DFT results

Crystal & Space group & Case & Functional & Remark & Result & measured \\
\hline
PtIn2 & I4/mcm & on the lattice of RhIn2 & PBEsol & - & average nearest-neighbor distance ⟨dNN⟩ 2.789 Å; mean bond length between the Pt site and its 10 nearest neighbours 2.809 Å & - \\
Cs3Br2Cl & Cmcm & - & HSE06 & doubtful: it includes the strain energy of another functional's geometry & formation energy referenced to the P63/mmc phases of CsCl and CsBr 3.310 meV per atom & - \\
MgO & - & - & vdW-DF-cx & - & V/N 10 Å^3/atom & volume 9.31 Å³/atom (296 K, diffraction) \\
Fe6BSi2 & P-62m & - & r²SCAN-L & doubtful: it includes the strain energy of another functional's geometry & enthalpy of formation -0.3 eV atom⁻¹ & - \\
CoRhSi4 & I422 & - & vdW-DF3-opt1 & - & V/N 13 Å^3/atom & - \\
PtAg3 & Pm-3m & - & PBEsol & - & electronic density of states near the Fermi level (within about 0.2 eV) 0.343 states/eV per atom; avg. Fermi velocity vF 8.386 10⁵ m/s & - \\
Pb6SnS7 & R-3m & - & PBEsol & without LO-TO splitting & highest phonon wavenumber at q = 0 (without LO–TO splitting) 234 1/cm & - \\
Sc2FePd & P4/mmm & - & optB88-vdW & - & electronic density of states near the Fermi level (within about 0.2 eV) 0.355 states/eV per atom; avg. Fermi velocity vF 4.482 10⁵ m/s & - \\
Hf3Pt3Ge2C & I-4m2 & - & PBEsol & - & elastic modulus C44 28.70 GPa; Poisson's ratio (Voigt–Reuss–Hill average) 0.412; isotropic aggregate VP 3.982 km s⁻¹; transverse acoustic velocity vT in polycrystalline form 1.542 km s⁻¹; elastic-constant Debye temperature TD 198.3 K & - \\
BaNbO3 & Cmmm & with the lattice vectors of SrNbO3 & TM & - & electronic density of states near the Fermi level (within about 0.4 eV) 0.239 states/eV per atom & - \\
MgNi2Al & P4/mmm & - & PET-OMAD-S (machine-learned potential) & - & G_Hill 46.79 GPa; E_Hill 124.9 GPa; elastic modulus C11 234.9 GPa; elastic modulus C12 26.26 GPa; elastic modulus C13 116.0 GPa; elastic modulus C33 148.3 GPa & - \\
CaGeAs2O8 & C2/m & - & PBEsol & doubtful & hole conductivity effective mass (directional harmonic mean) 1.911 m_0 & - \\